Calculated properties

NbMo3Se2Te6 (P3m1)
functional: rev-vdW-DF2
mean atomic volume: 25 Å3/atom

CaRuPb2O6 (R-3), R-3 order with 57% unlike pairs
functional: DFT-r2SCAN
mean atomic volume: 14 Å3/atom

tetragonal molybdenum monoboride, +1% axial strain in the [001] direction
functional: HSEsol
mean atomic volume: 10 Å3/atom
experiment: unstrained MoB (I41/amd): volume = 10.23 Å³/atom (diffraction)

In7P4As3 (R3m), R3m order with 29% unlike pairs
functional: SevenNet-l3i5 (machine-learned potential)
mean atomic volume: 28 Å3/atom